Zn4SSePoTe in I-4, no. 82 | M05-2X | calculated band gap Eg 3.81 eV
FeZn13 in C2/m, Ga substituting for Zn (site 1 of 5), 3.85% Ga | PBEsol+DMFT | highest long-lived on-site d-electron moment in the paramagnetic (PM) phase 0.298 Bohr magnetons | highest instantaneous on-site magnetic moment of the d electrons 1.660 Bohr magnetons
Nb2TiVO8 in Cmmm, (010) surface, 10.0 Å film | HSE06 (remark: doubtful: it includes the strain energy of another functional's geometry) | surface formation energy 0.38 J/m2
ordered Mg0.5Hg0.5I in P6_3/mmc, no. 194, Cl_I center, 6.25% Cl-doped | HSE06 | lattice parameter a 4.134 Å | avg. dopant–NN distance (3 neighbors) 2.596 Å
TaAl intermetallic in I4_1/amd, no. 141, Ga_Al center, substitution level 1/18 | HSEsol | electronic density of states near the Fermi level (within about 0.4 eV) 0.443 states/eV per atom
radium nitride RaN2 in C2/c, no. 15 | HSE06 | calculated band gap Eg 0.00 eV
Ba2IrO4 in I4/mmm, Se substituting for O (next to 1 Ir), 1 in 20 | r2SCAN+D3(BJ) | electronic density of states near the Fermi level (within about 0.4 eV) 0.470 states/eV per atom
Ge7S2Se2Te3 in Cm, no. 8, Sb_Ge center (site 6 of 7), substitution level 1/28 | HSE06 | calculated maximum gap around the Fermi energy 0.374 eV | calculated energy gap between occupied and unoccupied states 0.000 eV
InAl2 intermetallic in P-3m1, no. 164, (11-20) face, film 4.5 angstroms in thickness | LDA | calculated band gap Eg 0.00 eV
calcium zinc phosphide CaZn2P2 in P-3m1, no. 164 | r2SCAN | lattice parameter a 4.012 Å | c-axis length 6.819 Å | ρ 4.066 g/cc | mean nearest-neighbor separation 2.524 Å | minimum interatomic distance 2.421 Å [experiment: a = 4.038, c = 6.836 Å (diffraction)]
Ba3Sr3S2Te2Se2 in P2/m, no. 10 | GLLB-SC | mh* (harmonic average over directions) 0.544 m₀
wurtzite magnesium telluride, Si_Te center, substitution level 1/18 | PBE0 | total spin moment per cell 2 Bohr magnetons | maximum local spin moment 0.403 Bohr magnetons